Simulation summary

- ordered Ba₀.₅Sr₀.₅CuSF (space group P4mm): r2SCAN meta-GGA (remark: without LO-TO splitting) ω_max(Γ) 310 1/cm
- zinc thioaluminate (space group P4̄2m): DD-RSH-CAM calculated electronic band gap 4.73 eV [observed: ZnAl2S4 (spinel, Fd-3m): band gap 3.42 eV]
- Zr₂Zn (space group C2/m): HSE06 hybrid DFT heat of formation -0.20 eV per atom
- zinc telluride (space group P6₄22), [0001], [11̄00] shear strain component = +6.75%: r2SCAN meta-GGA (remark: without LO-TO splitting) ω_max(Γ) 206 1/cm [observed: unstrained ZnTe (F-43m): highest zone-centre phonon 176.8 cm⁻¹ (inelastic neutron scattering at room temperature)]
- Ba₂AgSb (space group R3m): WC heat of formation -0.54 eV per atom
- SnS2 (space group R-3m): optB88-vdW cell volume per atom 23.7 Å3/atom
- B2 nickel monoaluminide (space group Pm3̄m), -1% [110] uniaxial strain: DFT-LDA lowest ω_opt(Γ) (< 0 if imaginary) 304.4 1/cm
- CuAlCl4 (space group I-4): r2SCAN meta-GGA cell volume per atom 24.9 Å3/atom [observed: CuAlCl4 (Pna21): volume 25.06 Å³/atom (293 K, diffraction)]
- ordered In₀.₅Al₀.₅P₀.₅As₀.₅ (space group Pmm2), uniaxial ε_[001] = +1.5%, ε⊥ = 0: rMS-RPBEl strain energy per atom 1.661 meV atom⁻¹, uniaxial stress σ (positive in tension) 1.455 GPa
- K₆O₂S (space group P3̄1m), pressurized to 1.5 GPa: DFT-LDA (remark: without LO-TO splitting) ω_max(Γ) 337 1/cm
- ordered HgGa₀.₅Al₀.₅ (space group C2/m): HSE03 (remark: doubtful) average Fermi velocity 12.21 10⁵ m/s
- titanium(IV) sulfide (space group Pca2₁): DFT (PBEsol) cell volume per atom 16.7 Å3/atom [observed: TiS2 (C2/m): volume 39.12 Å³/atom (diffraction)]